{"compound": "MgAuGa", "space_group": "P-62m", "system": "-2% isotropic strain within the (11-20) plane", "method": "MS2", "density of states within about 0.2 eV of the Fermi energy [states/eV per atom]": 0.282}
{"compound": "AlBNSb", "space_group": "R3m", "method": "DFT-r2SCAN", "calculated band gap [eV]": 0.00}
{"compound": "AlB₅P₆", "space_group": "Amm2", "method": "rev-vdW-DF2", "density of states within about 0.4 eV of the Fermi energy [states/eV per atom]": 0.063}
{"compound": "ZrS₂", "system": "atomically thin sheet", "method": "DFT-PBE", "ionization energy [eV]": 6.46}
{"compound": "HfZrTi2N4", "space_group": "Cmmm", "system": "+4.5% biaxial strain in the (001) plane", "method": "DFT-r2SCAN", "cell volume per atom [Å³/atom]": 11.5}
{"compound": "Ti₂P₄Se", "space_group": "P-6m2", "method": "DFT-PBE", "density of states within about 0.2 eV of the Fermi energy [states/eV per atom]": 0.595}
{"compound": "akimotoite (MgSiO₃)", "lab value": "C33 382 GPa (ilmenite, single crystal), C44 104 GPa (single crystal, Brillouin spectroscopy at room conditions)", "method": "DFT-r2SCAN", "elastic stiffness c33 [GPa]": 376.7, "elastic stiffness c44 [GPa]": 108.8}
{"compound": "SrCaPb₂O₆", "space_group": "P4/mmm", "method": "DFT-PBEsol", "remark": "doubtful", "density of states within about 0.2 eV of the Fermi energy [states/eV per atom]": 0.092}
{"compound": "Re₄Se₅S₃", "space_group": "Cm", "method": "DFT (LDA)", "remark": "doubtful: it includes the strain energy of another functional's geometry", "formation energy [eV atom⁻¹]": -0.33}
{"compound": "Eu₂YMn", "space_group": "Pnma", "method": "PBE+U", "magnetization M [μB per atom]": 3.04}
{"compound": "LuAgSe₂", "space_group": "P2₁2₁2₁", "lab value": "density 7.64 g/cm³ (orthorhombic, AgErSe2 type, X-ray density)", "method": "DFT-r2SCAN", "lattice parameter a [Å]": 4.147, "cell parameter along the b axis [Å]": 6.809, "c-axis length [Å]": 13.58, "D_calc [g/cm^3]": 7.636, "nearest-neighbor distance averaged over all atoms [Å]": 2.734}
{"compound": "HfSnTe₄", "space_group": "I-4", "method": "DFT-PBE", "lattice parameter a [Å]": 6.483, "c-axis length [Å]": 11.68, "D_calc [g/cm^3]": 5.463, "nearest-neighbor distance averaged over all atoms [Å]": 2.760, "shortest Te nearest-neighbour distance [Å]": 2.750, "longest Te bond length in the first coordination shell [Å]": 2.810}
{"compound": "Cu₃PAs", "space_group": "Cmme", "method": "DFT-HSE06", "calculated band gap [eV]": 0.00}
{"compound": "SbNbC₂", "space_group": "P6₃mc", "system": "in the SbVC₂ lattice", "method": "DFT-r2SCAN", "calculated band gap [eV]": 0.00}
{"compound": "K₄MnNi₃F₁₂", "space_group": "R-3m", "method": "PBE+U", "formation energy [eV atom⁻¹]": -2.74}
{"compound": "Cu5FBr4", "space_group": "I4/mmm", "system": "at 3 GPa", "method": "DFT-PBEsol", "density of states within about 0.2 eV of the Fermi energy [states/eV per atom]": 0.087}